DFT results

RbScSiO4 (space group R-3) was studied in DFT-r2SCAN, where its heat of formation equals -3.08 eV/atom.

Within r²SCAN+rVV10, monoclinic AgBO2 (space group No. 14) is found to have a heat of formation of -1.63 eV/atom.

tetragonal Ca3Mg2Si2B12 (space group No. 139) was studied in DFT-r2SCAN, where its heat of formation equals -0.43 eV/atom.

tetragonal MnFe2O4 (space group No. 122) was studied in r²SCAN+U, where its heat of formation equals -1.73 eV/atom. In the lab, MnFe2O4 (cubic, Fd-3m) shows a formation enthalpy of -1226 kJ/mol, or -1.815 eV/atom (298 K).

Within r²SCAN+U+rVV10, orthorhombic LiCoVO4 (space group No. 74) is found to have a heat of formation of -2.12 eV/atom.

Within DFT-r2SCAN, TiCuH (space group P4/nmm) is found to have a heat of formation of -0.30 eV/atom.

tetragonal Ta2NiC (space group No. 129) was studied in DFT-r2SCAN, where its heat of formation equals -0.45 eV/atom.

Ni2Fe5RuO12 (space group R32) was studied in r²SCAN+U, where its heat of formation equals -1.48 eV/atom.

orthorhombic Mn2NiGe2 (space group No. 51) was studied in DFT-r2SCAN, where its heat of formation equals -0.22 eV/atom.

Within r²SCAN+rVV10, orthorhombic TlCuFe2Te4 (space group No. 42) is found to have a heat of formation of -0.05 eV/atom.

Within DFT-r2SCAN, hexagonal ZnBeSe2 (space group No. 186) is found to have a heat of formation of -0.85 eV/atom.

monoclinic Li2HfO3 (space group No. 12) was studied in DFT-PBE, where its heat of formation equals -2.74 eV/atom. Experiment gives Li2HfO3 (monoclinic, C2/c) a formation enthalpy of -1774 kJ/mol (298 K).

Within DFT-PBE, cubic Co2BS4 (space group No. 227) is found to have a heat of formation of -0.27 eV/atom.

Within DFT-PBE, Nb3W (space group Pm-3n) is found to have a heat of formation of 0.07 eV/atom.

Within DFT-r2SCAN, monoclinic PtCuBe2 (space group No. 4) is found to have a heat of formation of -0.41 eV/atom.

cubic PtZn (space group No. 221) was studied in DFT-PBE, where its heat of formation equals -0.51 eV/atom.

Within DFT-r2SCAN, monoclinic Ca2AcRuO6 (space group No. 4) is found to have a heat of formation of -2.71 eV/atom.

Within DFT-r2SCAN, LaAl (space group Cmcm) is found to have a heat of formation of -0.47 eV/atom.

Within DFT-PBE, orthorhombic ZnNiMn2F8 (space group No. 71) is found to have a heat of formation of -2.16 eV/atom.

Within DFT-r2SCAN, orthorhombic PbSiO3 (space group No. 54) is found to have a heat of formation of -2.29 eV/atom. In experiments on PbSiO3 (α), the formation enthalpy is -1147.1 kJ/mol, or -2.3778 eV/atom (298 K).

tetragonal In2ZrI6 (space group No. 87) was studied in optB86b-vdW, where its heat of formation equals -0.72 eV/atom.

Within r²SCAN+rVV10, O2-LiCoO2 is found to have a heat of formation of -1.77 eV/atom. Measurements on LiCoO2 (R-3m) find a formation enthalpy of -679.6 kJ/mol (powder, 300 K).

Within DFT-r2SCAN, monoclinic LiMnO2 (space group No. 14) is found to have a heat of formation of -2.20 eV/atom. Measurements on LiMnO2 (Pmmn) find a formation enthalpy of -839.4 kJ/mol (powder, 300 K).

Within r²SCAN+U, tetragonal Sr2CoO3Cl (space group No. 107) is found to have a heat of formation of -2.39 eV/atom.